Simulation summary

compound & space group & system & theory & remark & result & measured \\
\hline
CoFe(11$\bar{2}$0) slab & R$\bar{3}$m & d$_{slab}$ = 6.3 Å & DFT-LDA & - & net moment 2.16 μB/atom & - \\
L12 FeNi$_{3}$ & Pm$\bar{3}$m & - & BLYP & doubtful: it includes the strain energy of another functional's geometry & energy of formation -0.02 eV/atom & - \\
MoCrS$_{4}$ & P$\bar{6}$m2 & neutral chromium antisite on the sulfur site (next to 3 Cr), cell size N$_{atoms}$ = 24 & rVV10 & doubtful & mean outward shift of the defect site's first shell of neighbours 0.016 Å; largest shift of a host atom 0.143 Å & - \\
Ga2O3 & - & (100) film, about 12 Å thick, with In for the outermost Ga & HSE06+D3(BJ) & - & calculated smallest direct gap 3.746 eV & - \\
Mn$_{2}$Au$_{5}$(100) slab & C2/m & d$_{slab}$ = 9.0 Å & DFT-LDA & - & calculated band gap 0.00 eV & - \\
NbWO$_{4}$ & - & (100) thin film, ~10 Å thick ({110} of the parent tetragonal lattice), outermost O replaced by Se & PBEsol+D3(BJ)-ATM+SOC & - & density of states within about 0.2 eV of the Fermi level 0.523 states/eV per atom & - \\
Co4AlGa3 & Im-3m & - & DFT (r2SCAN) & - & longitudinal speed of sound in a polycrystal 6.230 km/s; transverse speed of sound in a polycrystal 3.377 km/s; elastic Debye temperature 497.9 K & - \\
Ba3Pd6P3SbAs2 & Cm & - & PET-OMAD-S (machine-learned potential) & - & bulk modulus 59 GPa & - \\
NiCu$_{2}$(010) slab & Immm & d$_{slab}$ = 7.2 Å & DFT (PBE) & - & surface energy 1.73 J/m2 & - \\
TaNb$_{2}$N$_{5}$ & Cmc2$_{1}$ & - & DFT (PBEsol) & - & mean distance from Nb to its 6 nearest neighbours 2.081 Å & - \\
ScTiC2 & R-3m & Hf substituting for Sc, 14.3% Hf & DFT (PBEsol) & - & density of states within about 0.4 eV of the Fermi level 0.380 states/eV per atom & - \\
cubic lithium iodide(001) slab & - & d$_{slab}$ = 5.9 Å & RPBE & - & electron affinity 1.29 eV & LiI (Fm-3m): electron affinity 1.4 eV \\
ReMoO$_{6}$ & P4mm & - & DFT (PBEsol) & - & density of states within about 0.4 eV of the Fermi level 0.174 states/eV per atom & - \\
Al (aluminum) & Fm$\bar{3}$m & - & DFT-LDA & - & density of states within about 0.4 eV of the Fermi level 0.414 states/eV per atom & - \\
AgCuS (silver copper sulfide) & Cmcm & (010) face, d$_{slab}$ = 3.4 Å & DFT (PBE) & - & ionization energy 5.21 eV & - \\
Bi$_{2}$OS$_{2}$ & P4/nmm & - & HSEsol & - & calculated smallest direct gap 1.175 eV & band gap 0.99 eV (tetragonal layered, CeOBiS2 type, powder, diffuse reflectance) \\
ordered Ge$_{0.8}$Si$_{0.2}$ & C2/m & arsenic replacing silicon, As doping level: 16.7% & DFT (r2SCAN) & - & lattice constant a 13.23 Å; lattice constant b 4.000 Å; lattice constant c 9.768 Å; mean distance from the doped site to its 4 nearest neighbours 2.502 Å; change in volume per atom 1.277 % & - \\
ordered In$_{0.5}$Ga$_{0.5}$Te & R$\bar{3}$m & lead replacing indium, 1-in-7 replacement & DFT (PBE) & - & density of states within about 0.4 eV of the Fermi level 0.387 states/eV per atom & - \\
NaCl-type scandium monocarbide & - & - & DFT (PBE) & - & density of states within about 0.4 eV of the Fermi level 0.729 states/eV per atom & - \\
Mg3Ni20B6 & Fm-3m & Co substituting for Ni (14-fold site), 1 in 20 & DFT (r2SCAN) & - & net spin moment of the cell 2.137 μB; largest spin moment on one atom 1.606 μB & - \\
Zn$_{2}$GeO$_{4}$ (zinc germanate) & I$\bar{4}$2d & neutral germanium vacancy, 28-atom supercell, referenced to the pure elements & PET-OMat-S (machine-learned potential) & - & defect formation energy 10.69 eV & - \\
ordered K$_{0.75}$Li$_{0.25}$ & Fm$\bar{3}$m & - & DFT (r2SCAN) & - & density of states within about 0.4 eV of the Fermi level 0.675 states/eV per atom; energy of mixing from K and Li in the Im-3m structure 99.08 meV/atom & - \\
Y2Al3As2 & - & (001) film, about 14 Å thick (on the ordered crystal's own axes) & DFT (PBE) & - & calculated band gap 0.00 eV & - \\
ε-bismuth(III) oxide(001) slab & - & d$_{slab}$ = 11.2 Å & DFT (PBEsol) & - & surface energy 0.96 J/m2 & - \\
TaSe$_{2}$ (tantalum diselenide) & P6$_{3}$/mmc & 2D sheet, 2 layers thick & optB86b-vdW & - & density of states within about 0.2 eV of the Fermi level 0.801 states/eV per atom & - \\
Ga2TeSe & P-3m1 & - & rev-vdW-DF2 & - & calculated smallest direct gap 0.185 eV & GaTe0.5Se0.5 (alloy, monoclinic, C2/m): band gap 1.8 eV (nanostructure, photoluminescence) \\
Ni$_{2}$Ge (dinickel germanide) & P6$_{3}$/mmc & (11$\bar{2}$0) face, d$_{slab}$ = 7.9 Å & DFT (PBEsol) & - & surface energy 1.52 J/m2 & - \\
chalcopyrite magnesium silicon nitride & I$\bar{4}$2d & neutral nitrogen vacancy, 32-atom supercell, referenced to the pure elements & DFT (PBE) & doubtful: it includes the strain energy of another functional's geometry & defect formation energy 5.42 eV & - \\
Ti$_{3}$Pt$_{3}$Ge$_{2}$Si(11$\bar{2}$0) slab & P3m1 & d$_{slab}$ = 4.2 Å & DFT (PBE) & - & calculated band gap 0.00 eV & - \\
trigonal barium disilicide(11$\bar{2}$0) slab & P$\bar{3}$m1 & d$_{slab}$ = 4.0 Å & DFT-LDA & - & calculated band gap 0.00 eV & bulk BaSi2 (orthorhombic): band gap 1.3 eV (polycrystal, resistivity vs temperature) \\
ordered Mg$_{0.5}$Zn$_{0.5}$O & Cmmm & - & HSE06@PBE & - & calculated band gap 3.76 eV & Mg0.5Zn0.5O (alloy, P63mc): band gap 4.5 eV (film) \\
MnFeSb & P-62m & - & DFT (r2SCAN) & - & volume 16.3 Å³/atom & - \\